Within DD-r2SCANH+SOC, TaPO5 (P4/nmm, #129) is found to have a calculated lowest direct bandgap of 7.235 eV.
Within HISS, K2NiF4-type distrontium titanate (+3% [100]/[001] shear strain) is found to have a calculated lowest direct bandgap of 4.396 eV.
Within HSE06, SbNO (I212121, #24) is found to have a calculated lowest direct bandgap of 2.912 eV.
GaB2N2P (I-4m2, #119) was studied in WC, where its calculated lowest direct bandgap equals 0.905 eV.
ScInAl2N4 (P2/m, #10) (under biaxial strain of +2% in the (001) plane) was studied in HSE06, where its calculated lowest direct bandgap equals 3.110 eV.
Within HSE06, K2Mg2AsBi (P4mm) is found to have a calculated lowest direct bandgap of 1.198 eV.
Be2SSe (P-4m2) (+0.8% uniaxial strain along [110]) was studied in TASK, where its calculated lowest direct bandgap equals 3.978 eV.
Within r2SCAN, AgHg2GaTe4 (I-42m, #121) (under biaxial strain of -1.2% in the (001) plane) (remark: doubtful: the gap is so narrow that the bands may be crossed or inverted) is found to have a calculated lowest direct bandgap of 0.144 eV.
Within DD-PBE0, Rb6Te2SeS (P3, #143) is found to have a calculated lowest direct bandgap of 3.651 eV.
Within HSE06+D3, Bi2OS2 (P4/nmm, #129) (+3% (001) biaxial strain, out-of-plane dimension fixed) is found to have a calculated lowest direct bandgap of 1.340 eV, an E(ε) − E(0) of 24.39 meV/atom and an average in-plane stress (tensile positive) of 5.813 GPa. When unstrained Bi2OS2 (tetragonal layered, CeOBiS2 type, P4/nmm) is measured, the band gap is 0.99 eV (powder, diffuse reflectance).
h-boron nitride (P63/mmc, #194) (8 GPa) was studied in HSE06, where its calculated lowest direct bandgap equals 5.724 eV. Experimentally, BN (hexagonal (layered), P63/mmc) has a smallest direct gap of 6.42 eV (film, 300 K, photocurrent excitation spectroscopy).
ordered In2Se2.5S0.5 (Pm, #6) was studied in DD-RSH-CAM, where its calculated lowest direct bandgap equals 1.910 eV.